Calculated properties

crystal; symmetry; case; lab value; theory; remark; result
Ni₂GeSi; Pmc2₁; -1.5% [010] uniaxial strain; -; r²SCAN; -; mean atomic volume 13 Å3/atom
WMoNi2; Pmm2; -0.8% biaxial strain in the (100) plane; -; LAK; -; "density of states within about 0.2 eV of the Fermi energy 0.759 states/eV per atom; E(ε) − E(0) 1.815 meV/atom; average in-plane normal stress (+ tensile, − compressive) -3.389 GPa"
Al; Fm3̄m; -; shear modulus = 25 GPa (approximate), Young's modulus = 70.3 GPa (99% purity), C11 = 108.2 GPa (fcc), C12 = 62.2 GPa (cubic, single crystal), C44 = 28.4 GPa (fcc, single crystal, 298 K), Poisson's ratio = 0.345 (fcc); EAM (force field); -; "VRH shear modulus G 25.66 GPa; E_VRH 69.08 GPa; second-order elastic constant C11 104.6 GPa; second-order elastic constant C12 59.95 GPa; second-order elastic constant C44 28.15 GPa; Poisson's ratio (Hill) 0.346"
Zr₂Fe₃Ga; P6₃/mmc; -; -; PW91; -; "density of states within about 0.4 eV of the Fermi energy 0.703 states/eV per atom; degree of spin polarisation around EF -3.17 %; max. atomic spin moment ms 1.647 μ_B"
MgTiO₃; C2/m; -; MgTiO3 (R-3): highest zone-centre phonon = 714 cm⁻¹ (powder, 293 K, Raman spectroscopy); r²SCAN; without LO-TO splitting; highest-frequency Γ mode without LO–TO splitting 849 1/cm
LaFe2SbO6; R32; -; -; GGA-PBE; not the ground state; E_form -1.7 eV per atom
La2FeAlO6; P4/mmm; -; -; r²SCAN; doubtful; max. atomic spin moment ms 2.345 μ_B
awaruite (Ni₃Fe); -; (001) in-plane biaxial strain of -3%; unstrained Fe0.25Ni0.75 (Pm-3m): saturation moment per atom = 1.22 μB (single crystal, 300 K, atomically ordered, volume magnetization); r²SCAN; -; net magnetization 1.3 μB per atom